Calculated properties

P1 Si1 V2 (space group Pmn2₁, #31)
functional: r²SCAN
bulk modulus: 149 GPa

Mn2 Ni2 Zn1 (space group Imm2, #44)
functional: r²SCAN
bulk modulus: 138 GPa

Bi2 Cd1 O2 Se2 (space group P4₂/nmc, #137)
functional: r2SCAN+rVV10
bulk modulus: 79 GPa

thallium vanadium sulfide (space group I4̄3m, #217)
functional: r2SCAN+rVV10
bulk modulus: 30 GPa

Cr1 Na1 O4 Rb1 (space group I4̄, #82)
functional: r²SCAN
bulk modulus: 18 GPa

CdGa4Sb4Se (space group R3m)
functional: r2SCAN+rVV10
bulk modulus: 55 GPa

WOCl3 (space group P-1)
functional: r2SCAN+rVV10
bulk modulus: 20 GPa

Er4 In1 Mg3 (space group Im3̄m, #229), NM calculation
functional: GGA-PBE
bulk modulus: 49 GPa

Hg1 O4 Pt3 (space group Cmmm, #65)
functional: r²SCAN
bulk modulus: 170 GPa

ε-thulium(III) sulfide
functional: GGA-PBE
bulk modulus: 75 GPa

C1 N3 Ti4 (space group Pm3̄m, #221)
functional: r²SCAN
bulk modulus: 290 GPa

Rb2PtC2 (space group P-3m1)
functional: r2SCAN+rVV10
bulk modulus: 43 GPa

Br1 Hg5 O3 (space group P1̄, #2)
functional: r2SCAN+rVV10
bulk modulus: 31 GPa

Heusler Ru₂TiSn (space group Fm3̄m, #225)
functional: r²SCAN
bulk modulus: 225 GPa

Cs2 Cu1 F6 K1 (space group Fm3̄m, #225)
functional: r2SCAN+rVV10
bulk modulus: 45 GPa

B4 Eu1 Re1 (space group Cmmm, #65)
functional: r²SCAN
bulk modulus: 209 GPa

B2 Ni3 Pd1 Zn2 (space group Cm, #8), NM calculation
functional: r²SCAN
bulk modulus: 186 GPa

Ga1 Hf1 Si1 (space group Cmcm, #63)
functional: r²SCAN
bulk modulus: 127 GPa

Mo1 Ta4 W4 (space group P3̄m1, #164)
functional: r²SCAN
bulk modulus: 261 GPa

hexagonal gadolinium oxysulfide
functional: r²SCAN
bulk modulus: 121 GPa

I3 Na2 Rb1 (space group P3̄m1, #164)
functional: GGA-PBE
bulk modulus: 13 GPa

Mo1 O8 W3 (space group P1, #1), NM calculation
functional: r²SCAN
bulk modulus: 266 GPa

Ta1 Zn2 (space group P6₃/mmc, #194)
functional: r²SCAN
bulk modulus: 169 GPa

MgTeO3 (space group P6322)
functional: r2SCAN+rVV10
bulk modulus: 39 GPa

Co1 P1 V1 (space group Pnma, #62)
functional: GGA-PBE
bulk modulus: 229 GPa

CrPO4 (space group Cmmm)
functional: r2SCAN+U
bulk modulus: 273 GPa

NbKrBr5 (space group P-1), no spin
functional: r2SCAN+rVV10
bulk modulus: 10 GPa

Al1 Re1 Si1 (space group P4/mmm, #123)
functional: r²SCAN
bulk modulus: 228 GPa

F1 K2 O3 Ta1 (space group I4mm, #107)
functional: r²SCAN
bulk modulus: 83 GPa

Ni6Ge2B (space group P-62m)
functional: r²SCAN
bulk modulus: 209 GPa

dimolybdenum carbide (space group Pbcn, #60)
functional: r²SCAN
bulk modulus: 308 GPa
expt.: bulk modulus = 307 GPa (by high-pressure x-ray diffraction)

La2Au2ZnSn (space group Pmc21)
functional: r²SCAN
bulk modulus: 72 GPa